double perovskite barium erbium niobate
functional: MVS
maximum atom-resolved spin moment: 3.619 μ_B

CdCo<sub>3</sub>V<sub>4</sub>O<sub>12</sub> (cadmium cobalt vanadium oxide) (Im-3)
functional: DFT-PBEsol
maximum atom-resolved spin moment: 1.329 μ_B

CaTiF<sub>5</sub> (calcium titanium fluoride) (C2/m), on the lattice of CaCrF5
functional: DFT-r2SCAN
maximum atom-resolved spin moment: 0.882 μ_B

FePO4 (I41/a), at 6 GPa
functional: DFT-r2SCAN
maximum atom-resolved spin moment: 4.110 μ_B
experiment: FePO4 (Pnma): ordered moment 4.15 μB (for Fe, at 2 K, by neutron diffraction, on a powder)

C<sub>4</sub>H<sub>12</sub>Br<sub>4</sub>CuN<sub>2</sub> (C2/c), at 12 GPa
functional: HISS
maximum atom-resolved spin moment: 0.555 μ_B

MnNiTe2O8 (P-3m1), on the lattice of MnNiSe2O8
functional: HSE12s
maximum atom-resolved spin moment: 4.534 μ_B

Pu<sub>2</sub>O<sub>2</sub>S (plutonium(III) oxysulfide) (P-3m1)
functional: DFT-PBEsol
maximum atom-resolved spin moment: 4.201 μ_B

CsVAs<sub>2</sub>O<sub>7</sub> (C2), +4.5% biaxial strain in the (010) plane
functional: AK13
maximum atom-resolved spin moment: 1.966 μ_B

half-Heusler ErNiBi
functional: HSEsol
maximum atom-resolved spin moment: 3.016 μ_B

NiWO4 (P2/c), at 2 GPa
functional: DFT-PBEsol
maximum atom-resolved spin moment: 1.499 μ_B
experiment: NiWO4 (P2/c): ordered moment 2.25 μB (for Ni, by neutron diffraction, on a single crystal)

CdCoF<sub>5</sub> (cadmium cobalt fluoride) (Immm), spins ferromagnetic
functional: DFT-HSE06
maximum atom-resolved spin moment: 3.338 μ_B

Cs<sub>2</sub>LiCrH<sub>6</sub> (cesium lithium chromium hydride) (P-3m1)
functional: PBEsol+SOC
maximum atom-resolved spin moment: 2.856 μ_B
maximum absolute m<sub>orb</sub> over all atomic sites: 0.023 μ_B